compound  symmetry  system  functional  remark  ω_max(Γ) [cm⁻¹]  experiment
actinium dihydride (AcH2)  Fm-3m, No. 225  ε_[111] = -2.25%, uniaxial  GGA-PBEsol  without LO-TO splitting  968  -
ScInGa2O6  R3  +0.8% biaxial strain in the (0001) plane  GGA-PBE  without LO-TO splitting  609  -
Ga3AsSb2  I-4m2  -  MACE-MPA-0+D3(BJ) (machine-learned potential)  without LO-TO splitting  235  -
InFeSe2  I4/mcm, No. 140  -  MACE-MPA-0 (machine-learned potential)  without LO-TO splitting  277  -
InGaSe2  P-6m2, No. 187  -  PET-OMAD-S+D3(BJ) (machine-learned potential)  without LO-TO splitting  293  -
1T-PtS2  P-3m1  -  GFN1-xTB (tight binding)  without LO-TO splitting  256  PtS2 (P-3m1): highest zone-centre phonon 343 cm⁻¹ (film, Raman)
Tl2Te5  I4/m, No. 87  -  r²SCAN+D4  without LO-TO splitting  157  -
rock-salt scandium antimonide  Fm-3m, No. 225  -  GGA-PBEsol  without LO-TO splitting  221  -
2H-copper gallium oxide  -  -  GGA-PBE  without LO-TO splitting  717  CuGaO2 (rhombohedral delafossite, R-3m): highest zone-centre phonon 729 cm⁻¹ (Raman spectroscopy)
HfPtS2Se2  Pm, No. 6  sheared by +4.5% between the [010] and [100] axes  PET-OMAD-S+D3(BJ) (machine-learned potential)  without LO-TO splitting  338  -
w-BN  P63mc  -  RPBE  without LO-TO splitting  1115  BN (hexagonal, AA' stacking, P63/mmc): highest zone-centre phonon 1366 cm⁻¹ (Raman spectroscopy)
Ruddlesden-Popper strontium orthotitanate  -  (100) in-plane biaxial strain of +1.5%, no out-of-plane cell relaxation  GGA-PBEsol  without LO-TO splitting  535  unstrained Sr2TiO4 (I4/mmm): highest zone-centre phonon 578 cm⁻¹ (powder, Raman)